First-principles data

compound  symmetry  case  method  result  lab value
C26H12F2N2O4  P2_1/c  2 GPa  r2SCAN+D3(BJ)-ATM  V/N 9.1 A^3/atom  C26H12F2N2O4 (P21/c) at ambient pressure: volume = 10.64 Å³/atom (295 K, diffraction)
AlCo3Ga2  I4/mmm  I4/mmm-ordered, unlike-pair fraction 67%  WC  calculated energy gap 0.00 eV  -
C8H6O2  P21/c  -  HSE06+D3(BJ)  V/N 10.3 A^3/atom  -
GeIrTi  P-6m2  -  HSE06  DOS near E_F (about ±0.2 eV) 0.489 states/eV per atom; average Fermi velocity 5.743 10⁵ m/s; Voigt–Reuss–Hill shear modulus 87.41 GPa; polycrystalline Young's modulus (Hill) 231.6 GPa; ΔE relative to Pnma 29.01 meV/atom; Poisson's ratio from the Hill-averaged bulk and shear moduli 0.325  -
anti-NiAs-type niobium(III) nitride  -  uniaxial strain ε = +1.5% along [11-20]  r²SCAN  lattice parameter along the a axis 2.970 Å; c 5.567 Å; density 8.267 g cm⁻³; ⟨d_NN⟩ 2.205 Å; shortest center-to-vertex distance in the Nb coordination polyhedron 2.205 Å; longest Nb bond length in the first coordination shell 2.220 Å  unstrained NbN (δ', anti-NiAs type, P63/mmc): a = 2.968, c = 5.549 Å (298 K); unstrained NbN (δ, cubic, B1 (rock-salt), Fm-3m): density = 8.47 g/cm³ (calculated from X-ray lattice constants)
La2PdCu  P4/mmm  -  HSE06  DOS near E_F (about ±0.2 eV) 0.666 states/eV per atom; average Fermi velocity 5.509 10⁵ m/s  -
Ni9TiYZr  R3m  biaxially strained by -1% in the (0001) plane  SevenNet-0 (machine-learned potential)  strain energy 2.261 meV/atom; average in-plane stress (tensile positive) -2.745 GPa  -
Hg3STe3Zn  R3m  shear strain of +1.8% between the [11-20] and [0001] directions  HSE06  calculated lowest direct bandgap 0.505 eV; strain energy 0.399 meV/atom; shear stress σ_s 0.229 GPa  -
Ca4Sb2S  I-42d  +0.5% biaxial strain in the (001) plane  HSE06  out-of-plane strain ε_⊥ for the (001) orientation -0.245 %  -
AlCr5Si4  P4/mmm  -  PET-OMat-S (machine-learned potential)  Voigt–Reuss–Hill shear modulus 34.48 GPa; polycrystalline Young's modulus (Hill) 95.00 GPa; c11 177.0 GPa; c12 121.0 GPa; c13 108.5 GPa; c33 147.2 GPa  -
BaNiO5PdY  P4mm  -  SOGGA  DOS near E_F (about ±0.2 eV) 0.281 states/eV per atom  -
CHf4NSi2  P-3m1  -  HSE06  ΔH_f -0.99 eV/atom  -